Within GGA-PBE, CdPbO₂ (space group P4mm) (at 1.5 GPa) (remark: doubtful) is found to have an average electron effective mass of 0.63 m₀.
GdPt₃B (space group P6/mmm) was studied in PBE+U, where its theoretical E_g sampled on the k-grid (possibly larger than the full-zone gap, set to 0 when less than 0.1 eV) equals 0.00 eV.
Ag₂FBr (space group P4/mmm) was studied in GGA-PBEsol, where its V/N equals 19 Å³ per atom.
K₂S₃ (space group Cmc2₁) was studied in GGA-PBEsol, where its calculated density equals 2.238 g/cm³, its average nearest-neighbor distance ⟨d_NN⟩ equals 2.506 Å, its unit cell dimension a equals 7.151 Å, its lattice parameter b equals 9.977 Å, its c lattice constant equals 7.254 Å and its first-shell ⟨d⟩ at the K site equals 3.260 Å. Experiment gives it a density of 2.1 g/cm³ and a = 7.309, b = 9.914, c = 7.473 Å (diffraction, on the paper's own axes).